Simulation summary

With DFT (PBEsol), we obtain for beryllium zinc telluride (BeZn$_{2}$Te$_{3}$) [No. 156] (external pressure of 2 GPa) a calculated lowest direct band-gap energy E$_{dir}$ of 1.885 eV.
Calculations on TiSi$_{2}$C$_{3}$ [No. 156] (external pressure of 15 GPa) with DFT (PBEsol) yield a cell volume per atom of 10.5 Å^3/atom.
With DFT (PBEsol), we obtain for Hg$_{3}$Zn$_{3}$Se$_{2}$S$_{2}$Te$_{2}$ [No. 8] a calculated energy band gap of 0.00 eV.
With r²SCAN+D3(BJ), we obtain for Hf2PtSe3STe2 [Cm] a calculated lowest direct band-gap energy E$_{dir}$ of 0.594 eV.
With DFT (PBEsol), we obtain for tantalum molybdenum tin phosphide (Ta$_{3}$MoSnP$_{3}$) [No. 38] (in the Ta$_{3}$MoAsP$_{3}$ lattice) a density of states within about 0.2 eV of the Fermi energy of 0.380 states/eV per atom.
When Mg2In (P-62m) is measured, the band gap is 0 eV (a metal, no gap). Calculations on Mg2In [I4/mmm] with HSE06 hybrid DFT yield a calculated energy band gap of 0.00 eV.
Calculations on PtPdAgIn intermetallic [No. 47] with PET-OMAD-S (machine-learned potential) yield a modulus of rigidity (Hill average) of 53.84 GPa, a polycrystalline Young's modulus (Hill) of 144.9 GPa, a Poisson's ratio (Hill) of 0.346, a longitudinal sound speed in the polycrystalline material of 4.131 km s⁻¹, a v$_{t}$ (polycrystal) of 2.003 km s⁻¹ and a θ$_{D}$ from elastic constants of 264.8 K.
With LDA+SOC, we obtain for Au7Co [Fm-3m] (remark: not the ground state) a magnetic moment of 0.19 Bohr magnetons per atom.
Calculations on TiNbMo intermetallic [No. 74] with r2SCAN meta-GGA yield a room-temperature resistivity of 25.8 μΩ-cm.
Experimentally, AlAs (cubic, F-43m) has a formation enthalpy of -116.3 kJ/mol (298 K). With DFT-LDA, we obtain for NiAs-type AlAs [P63/mmc] a formation enthalpy of -0.29 eV/atom.
With HSE06+D3(BJ), we obtain for bismuth gallium selenide (BiGa$_{3}$Se$_{6}$) [No. 6] a cell volume per atom of 24.4 Å^3/atom.
Experimentally, SnS (Pnma) has a band gap of 1.16 eV (orthorhombic (GeS-type, Pnma), single crystal, 20 K, x-polarised optical absorption). Calculations on herzenbergite (stannous sulfide) with PBE0-1/3 yield a calculated energy band gap of 2.39 eV.